Simulation summary

Q: What does r²SCAN give for hexagonal NbMo₃Te₈ [P6̄m2, hexagonal]?
A: The average DOS within approximately ±0.4 eV of the Fermi level is 0.246 states/eV per atom.

Task: estimate the SevenNet-l3i5 (machine-learned potential) result for orthorhombic WGe [Pmma, orthorhombic].
Answer: formation enthalpy 0.29 eV atom⁻¹

Task: estimate the GGA-PBEsol result for trigonal CdHgBe₂S₄ [P3m1, trigonal].
Answer: computed energy gap 1.05 eV

Q: What does GGA-PBEsol give for tetragonal Sr₂AlTaO₆ [I4/m, tetragonal]?
A: The computed minimum direct band gap is 3.587 eV.

In the lab, unstrained NiSi2 (Fm-3m) shows a volume of 13.17 Å³/atom (diffraction).
Q: What does GGA-PBEsol give for cubic NiSi₂ [Fm3̄m, cubic] (+3% biaxial strain in the (111) plane)?
A: The volume is 13.5 Å^3/atom.

Task: estimate the r²SCAN result for La3Fe5ZrO14 [P321].
Answer: largest atomic spin magnetic moment 4.010 μB

Task: estimate the DFT-LDA result for Bi2MnGeTe5 [P3m1] (remark: doubtful: it includes the strain energy of another functional's geometry).
Answer: formation enthalpy -0.03 eV atom⁻¹

Task: estimate the PBE0 result for cubic LiAl₅S₈ [F4̄3m, cubic].
Answer: computed energy gap 3.90 eV

Experiment gives BaSi (Cmcm) a formation enthalpy of -100.2 kJ/mol (powder, Knudsen effusion vapour pressures).
Q: What does GGA-PBEsol give for orthorhombic BaSi [Cmcm, orthorhombic]?
A: The formation enthalpy is -0.47 eV atom⁻¹.

Task: estimate the PET-OMat-S (machine-learned potential) result for rhombohedral Mg₂Pb₂TeSe₃ [R3m, rhombohedral].
Answer: formation enthalpy -0.71 eV atom⁻¹

Q: What does SevenNet-l3i5 (machine-learned potential) give for rhombohedral TiNbCSi [R3m, rhombohedral]?
A: The compression modulus is 157 GPa.

Q: What does GGA-PBE give for hexagonal Zr₁₀Al₃Sn₃ [P6̄2m, hexagonal]?
A: The formation enthalpy is -0.48 eV atom⁻¹.

Task: estimate the MACE-MPA-0 (machine-learned potential) result for BiAl3O6 [R3] (remark: without LO-TO splitting).
Answer: top zone-centre optical mode 724 cm^-1

Q: What does GGA-PBEsol give for orthorhombic ScCrGe₂ [Cmcm, orthorhombic]?
A: The formation enthalpy is -0.19 eV atom⁻¹.

When MgZn3O4 (alloy, P63mc) is measured, the band gap is 3.83 eV (film, optical absorption).
Task: estimate the GW (G0W0@PBEsol) result for orthorhombic MgZn₃O₄ [Amm2, orthorhombic].
Answer: computed energy gap 2.51 eV

Task: estimate the GGA-PBEsol result for orthorhombic MnFeNi₂ [Pmmm, orthorhombic] (+1.6% biaxial strain in the (001) plane) (remark: not the ground state).
Answer: cell length a 2.481 Å, b-axis lattice constant 3.607 Å, cell parameter along the c axis 4.870 Å, D_calc 8.696 g cm⁻³, average nearest-neighbour interatomic distance 2.434 Å and minimum first-shell distance around Fe 2.435 Å

Q: What does GGA-PBEsol give for trigonal GaAlN₂ [P3m1, trigonal] (+1.5% biaxial strain in the (0001) plane)?
A: The cell length a is 3.194 Å, the cell parameter along the c axis is 15.16 Å, the D_calc is 4.640 g cm⁻³, the average nearest-neighbour interatomic distance is 1.921 Å, the minimum first-shell distance around Ga is 1.946 Å and the longest center-to-vertex distance in the Ga coordination polyhedron is 1.967 Å.

Q: What does PBEsol+SOC give for a sheet of InGaS₃ (on the lattice of InGaSe3)?
A: The computed energy gap is 0.59 eV.

Q: What does PBE+D3(BJ) give for rhombohedral HgPbSTe [R3m, rhombohedral] (at 2 GPa)?
A: The computed energy gap is 0.18 eV.

Task: estimate the RPBE result for rhombohedral CaPdBr₆ [R3̄, rhombohedral].
Answer: minimum optical phonon frequency ω_min at the Γ point (imaginary modes negative) 48.55 cm^-1

Q: What does r²SCAN give for monoclinic CdSnGe₂O₇ [C2, monoclinic]?
A: The reciprocal of the direction-averaged inverse hole effective mass is 2.331 m_e.

Task: estimate the GGA-PBEsol result for rhombohedral NaLiTaNbO₆ [R3, rhombohedral].
Answer: conduction-band effective mass 1.02 m_e

Q: What does PBEsol+D3 give for trigonal Al₆P₅As [P3m1, trigonal]?
A: The computed energy gap is 1.50 eV.

Q: What does GGA-PBEsol give for Cs2CoSe2 [Ibam] (-0.8% biaxial strain in the (100) plane) (remark: not the ground state; doubtful)?
A: The E(ε) − E(0) is 1.289 meV per atom.

Task: estimate the rigid-ion Morse (force field) result for monoclinic ZrO₂.
Answer: E − E_fluorite -12.63 meV per atom

Q: What does SevenNet-l3i5 (machine-learned potential) give for cubic Fe₅Mo₃ [Im3̄m, cubic]?
A: The compression modulus is 234 GPa.

When Fe (Fm-3m) is measured, the volume is 11.58 Å³/atom (diffraction).
Q: What does r²SCAN give for cubic Fe [Fm3̄m, cubic] (remark: doubtful)?
A: The volume is 9.9 Å^3/atom.

Task: estimate the rSCAN result for ZrGeSiO6 [P2] (remark: doubtful).
Answer: reciprocal of the direction-averaged inverse hole effective mass 2.596 m_e

Q: What does r²SCAN give for trigonal AgCuCl₂ [P3m1, trigonal]?
A: The reciprocal of the direction-averaged inverse hole effective mass is 1.180 m_e.

Task: estimate the GGA-PBEsol result for tetragonal YNi₂B₂C [I4/mmm, tetragonal] (-3% uniaxial strain along [001]).
Answer: volume 10.5 Å^3/atom

When VSi2 (P6422) is measured, the bulk modulus is 167.2 GPa (single crystal, Hill average of measured single-crystal elastic constants).
Q: What does PET-OMat-S (machine-learned potential) give for hexagonal VSi₂?
A: The compression modulus is 172 GPa.

Q: What does GGA-PBE give for PdCrO2 [R-3m] (remark: not the ground state; doubtful)?
A: The average DOS within approximately ±0.2 eV of the Fermi level is 0.327 states/eV per atom and the degree of spin polarisation around E_F is 20.54 %.